{"formula": "Z-phase NbCrN(110) surface", "case": "4.2 Å film", "xc": "HSE06", "calculated band gap [eV]": 0.00}
{"formula": "Mg3 O8 Sn5", "sg": "Cmm2, #35", "xc": "r2SCAN+D3(BJ)", "calculated band gap [eV]": 0.76}
{"formula": "Sr4Mg4GaSn3", "sg": "Pm", "xc": "r2SCAN", "calculated band gap [eV]": 0.00}
{"formula": "Ba2GeNAs", "sg": "P21/m", "case": "(010) surface, 4.2 Å film", "xc": "optPBE-vdW", "calculated band gap [eV]": 0.60}
{"formula": "Ti2Bi", "sg": "I4/mmm", "case": "(100) surface, 10.2 Å film", "xc": "BEEF-vdW", "calculated band gap [eV]": 0.00}
{"formula": "Sc2 Te3(010) surface", "sg": "C2/m, #12", "case": "12.2 Å film", "xc": "r2SCAN+SOC", "calculated band gap [eV]": 0.68}
{"formula": "As2 Ba6 Pt1(010) surface", "sg": "C2/m, #12", "case": "9.2 Å film", "xc": "HSE06", "calculated band gap [eV]": 0.00}
{"formula": "ordered SnHf0.75Zr0.25S3", "sg": "Pm, #6", "xc": "r2SCAN", "calculated band gap [eV]": 1.27}
{"formula": "La4 Pd1 Rh1(101) surface", "sg": "P4/mcc, #124", "case": "9.5 Å film", "xc": "WC", "calculated band gap [eV]": 0.00}
{"formula": "Cu2 Si1(10-10) surface", "sg": "P-62m, #189", "case": "9.9 Å film", "xc": "HISS", "calculated band gap [eV]": 0.00}
{"formula": "Fe1 Rh2 Ti3(110) surface", "sg": "P4/mmm, #123", "case": "8.2 Å film", "xc": "r2SCAN+rVV10", "calculated band gap [eV]": 0.00}
{"formula": "WPt6Ni", "sg": "P4/mmm", "xc": "PBEsol+DMFT", "calculated band gap [eV]": 0.00}
{"formula": "Cu2 Er1 In1", "sg": "Fm-3m, #225", "xc": "PBEsol+U+SOC", "calculated band gap [eV]": 0.00}
{"formula": "Co2NiAg", "sg": "P4mm", "case": "(110) surface, 5.5 Å film", "xc": "PBEsol", "calculated band gap [eV]": 0.00}
{"formula": "Li1 Ru1 Si1 Ta1", "sg": "F-43m, #216", "xc": "rev-vdW-DF2", "calculated band gap [eV]": 0.53}
{"formula": "Co3 Si1(100) surface", "sg": "I4/mmm, #139", "case": "7.1 Å film", "xc": "PBEsol+DMFT", "calculated band gap [eV]": 0.00, "lab value": "bulk Co3 Si1 (phase not stated): band gap 0 eV (metallic, no gap)"}
{"formula": "Nb2 Ru5 Ta1(100) surface", "sg": "Pbam, #55", "case": "13.5 Å film", "xc": "r2SCAN+SOC", "calculated band gap [eV]": 0.00}
{"formula": "Si6 Ti1 V2", "sg": "C222, #21", "xc": "HSE06", "calculated band gap [eV]": 0.00}
{"formula": "Mn1 Pt2 Sc1", "sg": "I4/mmm, #139", "xc": "TM", "calculated band gap [eV]": 0.00}
{"formula": "Ga1 Mg8(001) surface", "sg": "I4/mmm, #139", "case": "4.4 Å film", "xc": "SOGGA", "calculated band gap [eV]": 0.00}
{"formula": "perovskite CaNbO3", "xc": "r2SCAN+D3(BJ)", "calculated band gap [eV]": 0.00}
{"formula": "KBiS2", "sg": "P-3m1", "case": "(10-10) surface, 10.5 Å film", "xc": "HSE06", "calculated band gap [eV]": 2.23, "lab value": "bulk KBiS2 (R-3m): band gap 1.55 eV (powder, diffuse reflectance)"}
{"formula": "Pd3S2", "sg": "R32", "xc": "HSE06", "calculated band gap [eV]": 0.00}
{"formula": "Sc1 Zn2 Zr1", "sg": "Fm-3m, #225", "xc": "r2SCAN", "calculated band gap [eV]": 0.00}